Crystal & Symmetry & Case & experiment & Method & Remark & Result \\
\hline
MgBeZnTe$_3$ (11$\bar{2}$0) & P3m1, no. 156 & slab thickness = 4.2 Å & - & DFT-PBEsol & - & electron affinity 3.58 eV \\
Mn$_5$Te$_6$ & R$\bar{3}$, no. 148 & - & - & DFT-r2SCAN & doubtful: it relaxed to a cell whose proportions differ from the given one's by over 8% & longitudinal speed of sound in a polycrystal 3.472 km/s; transverse speed of sound in a polycrystal 1.671 km/s; elastic Debye temperature 188.3 K \\
VCoSi (11$\bar{2}$0) & P6$_3$mc, no. 186 & slab thickness = 5.8 Å & - & DFT-PBEsol & - & density of states within about 0.2 eV of the Fermi level 1.314 states/eV per atom \\
SrMg$_5$SeS$_5$ & P1, no. 1 & - & - & GLLB-SC & - & hole mass (harmonic mean over directions) 0.662 m_e \\
rhombohedral lanthanum gallate & - & substitutional neodymium impurity at the lanthanum site (Nd$_{\mathrm{La}}$), Nd doping level: 12.5% & undoped LaGaO3 (Pnma): band gap = 4.4 eV & DFT-HSE06 & doubtful & theoretical widest gap near the Fermi level 5.047 eV \\
HfRe$_3$S$_4$Te$_4$ & R3m, no. 160 & neutral tellurium-on-rhenium antisite defect (Te$_{\mathrm{Re}}$), periodic cell with 24 atoms & - & optB86b-vdW & - & density of states within about 0.4 eV of the Fermi level 0.471 states/eV per atom \\
Sc$_2$MnTeO$_8$ & Cmmm, no. 65 & substitutional niobium impurity at the tellurium site (Nb$_{\mathrm{Te}}$), 1/4 substitution & - & DFT (LDA) & - & net spin moment of the cell 11 μB; largest spin moment on one atom 2.579 μB \\
Mg$_5$RhAg & P4/mmm, no. 123 & substitutional lead impurity at the silver site (Pb$_{\mathrm{Ag}}$), 1/4 substitution & - & LAK & - & density of states within about 0.4 eV of the Fermi level 0.377 states/eV per atom \\
Fe$_3$CoNi (110) & P4mm, no. 99 & slab thickness = 6.9 Å & - & SevenNet-0 (machine-learned potential) & - & surface energy 1.96 J/m² \\
GeI$_2$ (germanium diiodide) & P$\bar{3}$m1, no. 164 & 2D form, 2 ML & - & HSE12s & - & ionization potential 6.32 eV \\
V$_2$Pd$_5$Au & I4/mmm, no. 139 & - & - & DFT-PBEsol & not the ground state & net magnetic moment 0.42 μB per atom \\
Mg$_2$Au$_3$Bi & P4/mmm, no. 123 & substitutional arsenic impurity at the bismuth site (As$_{\mathrm{Bi}}$), 1/4 substitution & - & DFT-PBEsol & - & substitution energy 0.54 eV \\
Ag$_5$Cu$_3$ (100) & C2/m, no. 12 & slab thickness = 13.5 Å & - & DFT-r2SCAN & - & surface energy 1.23 J/m² \\
LaScGa$_2$ & P4/mmm, no. 123 & neutral lanthanum vacancy (V$_{\mathrm{La}}$), periodic cell with 32 atoms & - & DFT-PBEsol & - & density of states within about 0.4 eV of the Fermi level 0.637 states/eV per atom \\
In$_2$BiSbS$_4$ & P2/m, no. 10 & - & - & AM05 & - & density of states within about 0.4 eV of the Fermi level 0.167 states/eV per atom \\
MgCd$_2$SSe$_2$ (100) & Immm, no. 71 & slab thickness = 7.8 Å & - & BLYP & doubtful: it includes the strain energy of another functional's geometry & surface energy 0.34 J/m² \\